Simulation summary

hexagonal FeGe, uniaxially strained by +3% along [0001] by LAK => net moment 1.22 μB per atom [observed: unstrained FeGe (cubic B20, P213): saturation moment per atom 0.5 μB]
Sr2AlNbO6 in Fm-3m by PBEsol => Poisson's ratio (Hill average) 0.241, longitudinal speed of sound in a polycrystal 7.732 km/s, transverse speed of sound in a polycrystal 4.515 km/s, elastic Debye temperature 656.3 K
orthorhombic WMoIrCu in Pmm2, no. 25 by r2SCAN => density of states within about 0.2 eV of the Fermi level 0.637 states/eV per atom, mean Fermi velocity 4.293 10⁵ m/s
CdHgZn2Te4 in Aem2, Cm order with 62% unlike pairs by CAM-B3LYP => calculated band gap 3.67 eV
Sb2O2Te in I4/mmm by PBEsol => bulk modulus 84 GPa
cubic TbAuCu4 in F-43m, no. 216 by HSE06 => calculated band gap 0.00 eV
monoclinic Zr2NiS4 in Cm, no. 8, uniaxially strained by -1.5% along [010] by PBEsol => volume 18.4 Å³ per atom
monoclinic CdAl2O4 in P21/m, no. 11, +1% (001) biaxial strain by TASK => calculated band gap 4.30 eV
monoclinic Ag2AuGa4 in C2/m, no. 12 by r2SCAN => volume 18.3 Å³ per atom
tetragonal Ru2N in I41/amd, no. 141 by r2SCAN => energy of formation 0.47 eV per atom
tetragonal Y4CSn2 in I4/mmm, no. 139 by PBEsol => lowest optical phonon at the zone centre (negative if imaginary) 84.09 cm⁻¹
monoclinic CrPd2Ag6 in C2/m, no. 12 by vdW-DF-C09 => net moment 0.45 μB per atom
trigonal ZrTaSe2Te2 in P-3m1, no. 164, external pressure of 2 GPa by r2SCAN+D3(BJ) => calculated band gap 0.00 eV
monoclinic C7H9N in C2/c, no. 15, external pressure of 3 GPa by HSE06+D3 => volume 7.5 Å³ per atom [observed: C7H9N (C2/c) at ambient pressure: volume 9.41 Å³/atom (150 K, diffraction)]
orthorhombic Ag2O3 in Fdd2, no. 43, +2% biaxial (100) strain at constant perpendicular cell length by r2SCAN => mean distance to the nearest neighbour 1.992 Å, shortest distance from Ag to its first shell of neighbours 1.965 Å, longest distance from Ag to its first shell of neighbours 2.059 Å
tetragonal Co2Pd2GeSi in P4mm, no. 99 by HISS => calculated band gap 0.00 eV
triclinic C4H10Br2CuN10 in P-1, no. 2 by r2SCAN+D3(BJ) => longest distance from H to its first shell of neighbours 1.089 Å
eriochalcite (H4CuO2Cl2), external pressure of 7.5 GPa by rev-vdW-DF2 => largest spin moment on one atom 0.588 μB
monoclinic MgHgS2 in C2/c, no. 15 by MACE-MPA-0+D3(BJ) (machine-learned potential) (remark: without LO-TO splitting) => top optical phonon 370 cm⁻¹
triclinic Mg4Sn3GeP8 in P1, no. 1 by r2SCAN (remark: doubtful) => mean electron mass 0.87 electron masses
tetragonal K2CaH4 in I4/mmm, no. 139 by PBEsol => lowest optical phonon at the zone centre (negative if imaginary) 72.74 cm⁻¹, mean electronic relative permittivity 3.025, long-wavelength refractive index (mean over directions) 1.739, birefringence (extraordinary less ordinary index) -0.020
tetragonal MgAu2CoC in P4/mmm, no. 123 by LDA => density of states within about 0.2 eV of the Fermi level 0.644 states/eV per atom, largest spin moment on one atom 0.000 μB
Ba2WAuO6 in C2/m by BEEF-vdW => density of states within about 0.2 eV of the Fermi level 0.240 states/eV per atom
orthorhombic C2H3P5O2 in P212121, no. 19 by r2SCAN+D3(BJ) (remark: doubtful: it includes the strain energy of another functional's geometry) => energy of formation -0.19 eV per atom